First-principles data

Within GFN1-xTB (tight binding), Mo<sub>3</sub>WS<sub>6</sub>Se<sub>2</sub> [Cm] (remark: doubtful: it relaxed to a cell whose proportions differ from the given one's by over 8%) is found to have a CBM effective mass of 0.89 m_0.
Within DFT (PBEsol), WO3 [Pm-3m] (+1% biaxial strain in the (001) plane) is found to have a cell volume per atom of 14.1 Å³/atom. Experimentally, unstrained WO3 (P21/c) has a volume of 13.24 Å³/atom (diffraction).
Within PET-OMat-S (machine-learned potential), Co<sub>3</sub>Ru<sub>3</sub>TiTa [P4mm] is found to have a bulk modulus K of 222 GPa.
CdSnSSe [R3m] was studied in DFT (PBEsol), where its formation enthalpy equals -0.47 eV/atom.
W2MoSi6 [C222] (+0.5% biaxial strain in the (100) plane) was studied in PET-OMAD-S (machine-learned potential) (remark: without LO-TO splitting), where its highest phonon wavenumber at q = 0 (without LO–TO splitting) equals 404 cm^-1.
Within HSE06@PBE, zinc indate [Pnma] is found to have a calculated band gap of 2.14 eV.
PtCo<sub>3</sub>Fe<sub>4</sub> [P4/mmm] was studied in MACE-MPA-0 (machine-learned potential), where its lowest Γ-point phonon frequency excluding acoustic modes (imaginary reported as negative) equals 74.87 cm^-1.
Mo<sub>2</sub>Se<sub>3</sub>Te [P3m1] ((0001) plane strained biaxially by -3%) was studied in GW (G0W0@PBE) (remark: doubtful), where its calculated band gap equals 0.99 eV. As measured, Mo2Se3Te (alloy, P63/mmc) has an optical gap of 1.42 eV (1 layer, photoluminescence peak).
Within LAK, Pb5C3 [Pmm2] is found to have a D(E) averaged from about 0.2 eV below to about 0.2 eV above E<sub>F</sub> of 0.239 states/eV per atom.
ZnMgO<sub>2</sub> [Ima2] was studied in vdW-DF-C09, where its harmonic mean of the directional hole effective masses equals 0.776 m_0.
C15 Co<sub>2</sub>Nb (+2% biaxial strain parallel to (001), zero out-of-plane strain) was studied in DFT (PBE), where its D(E) averaged from about 0.2 eV below to about 0.2 eV above E<sub>F</sub> equals 1.743 states/eV per atom and its average of the two in-plane principal stresses (tension taken as positive) equals 9.567 GPa.
Cu<sub>2</sub>NiCo<sub>2</sub> [Imm2] ((010) plane strained biaxially by -0.5%) was studied in DFT (PBEsol), where its distance from Cu to its farthest first-shell neighbor equals 2.508 Å and its strain perpendicular to the (010) plane equals 0.648 %.
Within rSCAN, NiCo [P6<sub>3</sub>/mmc] is found to have a net magnetization of 1.23 μB per atom. Experimentally, Co0.5Ni0.5 (alloy, Fm-3m) has a saturation moment per atom of 1.14 μB.
Within DFT (PBEsol), Fe<sub>3</sub>MoGe<sub>4</sub> [R3] is found to have a D(E) averaged from about 0.2 eV below to about 0.2 eV above E<sub>F</sub> of 0.974 states/eV per atom, a spin polarization ratio near the Fermi energy of -28.41 % and a largest local magnetic moment (spin contribution) of 1.321 μB.
Ca2Hf2SiCl5 [Immm] was studied in DFT (PBEsol), where its formation enthalpy equals -1.57 eV/atom.
Ti2Si3C5 [R3m] (+1.6% uniaxial strain along [1-100]) was studied in r2SCAN meta-GGA, where its average lateral strain equals -0.332 %.